Computed values

formula  symmetry  case  method  remark  result  experimental value
In2AlAsSb2  P3m1, No. 156  biaxially strained by +2% in the (0001) plane  r2SCAN  -  lowest Γ-point phonon frequency excluding acoustic modes (imaginary reported as negative) 38.07 1/cm  -
Pb2ZnSeTe2  P3m1, No. 156  under 3 GPa  PET-OMAD-S (machine-learned potential)  -  volume per atom 26 Å^3/atom  -
cuprite cuprous oxide  -  biaxially strained by -0.75% in the (001) plane  rigid-ion Morse (force field)  -  E(ε) − E(0) -0.113 meV per atom; direction-averaged in-plane stress σip (positive for tension) 0.182 GPa  -
chalcopyrite ZnSnAs2  I-42d  -  PET-OMat-S (machine-learned potential)  without LO-TO splitting  highest phonon wavenumber at q = 0 (without LO–TO splitting) 225 1/cm  -
TiNbO4  I-4m2, No. 119  +0.8% [110] uniaxial strain  r2SCAN  -  DOS near EF (about ±0.2 eV) 0.421 states/eV per atom; spin polarisation of the electronic states near the Fermi level 78.16 %; largest on-site spin moment 0.506 μ_B; E(ε) − E(0) 0.288 meV per atom; axial stress under uniaxial loading (tensile positive) 0.988 GPa  -
ordered Hg0.25Zn0.75S0.5Se0.5  Pmm2, No. 25  -  r2SCAN+D3(BJ)  doubtful: it includes the strain energy of another functional's geometry  heat of formation -0.7 eV atom⁻¹  -
WPCl  P-6m2, No. 187  under 2 GPa  optB86b-vdW  -  DOS near EF (about ±0.2 eV) 0.630 states/eV per atom  -
Ba2TiTe4  I4/mmm, No. 139  lattice parameters set to Ba2ZrTe4 values  PBEsol  doubtful  DOS near EF (about ±0.2 eV) 0.296 states/eV per atom  -
Pt  Fm-3m  -  PBE  -  bulk modulus K 250 GPa  bulk modulus 277 GPa (equation of state from compression to 100 GPa)
NaLaZr2O6  Fm-3m, No. 225  -  r2SCAN  -  volume per atom 14 Å^3/atom  -
Ta6PtAl  Pm-3, No. 200  -  PBEsol  -  ρ_calc 15.97 g/cm³; mean NN distance 2.639 angstrom; unit cell dimension a 5.142 angstrom; average Ta-site bond length (14 nearest neighbors) 2.988 angstrom  -
VNb5N6  P-6m2  -  PBE  -  volume per atom 10 Å^3/atom  -
Ba6Ru2CoO12  Cm  -  PBE+U  -  unit cell dimension a 17.26 angstrom; length of lattice vector b 5.764 angstrom; lattice constant c 7.245 angstrom; ∠(a, c) of the conventional cell 113.4 deg  -
ordered Mg0.5Cd0.25Hg0.25Te  Cm, No. 8  biaxially strained by -0.75% in the (001) plane  PBEsol  -  hole conductivity effective mass (directional harmonic mean) 0.225 mₑ; E(ε) − E(0) 0.581 meV per atom; direction-averaged in-plane stress σip (positive for tension) -0.350 GPa  -
MgZn3S3Se  Pm  -  revPBE  -  hole conductivity effective mass (directional harmonic mean) 0.430 mₑ  -
AgAl  Cmmm, No. 65  -  PBE  -  volume per atom 17 Å^3/atom  AgAl (R-3m): volume 17.18 Å³/atom (diffraction)
ordered Hf0.25Zr0.5Ti0.25O2  Cmmm, No. 65  biaxially strained by -1% in the (001) plane  PBE  -  lowest Γ-point phonon frequency excluding acoustic modes (imaginary reported as negative) 61.76 1/cm; mean clamped-ion dielectric constant 5.613; zero-frequency electronic refractive index (directional average) 2.369  -
SrAsFeSnO6  R3  -  PET-OMat-S (machine-learned potential)  -  c44 37.21 GPa  -
cementite-type tricobalt carbide  -  -  r2SCAN  -  volume per atom 9 Å^3/atom  -
B11 TiCu  -  under 10 GPa  EAM (force field)  -  volume per atom 14 Å^3/atom  TiCu (P4/nmm) at ambient pressure: volume 14.22 Å³/atom (diffraction)
ordered SrHf0.5Ti0.5O3  I4/m, No. 87  biaxially strained by +1.5% in the (001) plane  PBEsol  -  volume per atom 13 Å^3/atom  -
CsPbI2Br  Pmmm, No. 47  initial symmetry P21/m  PBEsol  -  ρ_calc 5.110 g/cm³; mean NN distance 3.275 angstrom; unit cell dimension a 4.542 angstrom; length of lattice vector b 5.804 angstrom; lattice constant c 8.306 angstrom; minimum distance from Pb to any other atom 2.902 angstrom  -
orthorhombic tridymite (silica)  C222_1, No. 20  +0.8% [100] uniaxial strain  PBE  -  volume per atom 16 Å^3/atom  unstrained SiO2 (C2221): volume 15.08 Å³/atom (diffraction)
PdTa2S5Se  -  2D sheet, +2% uniaxial strain along the shortest lattice vector  PW91  doubtful  work function 5.6 eV  -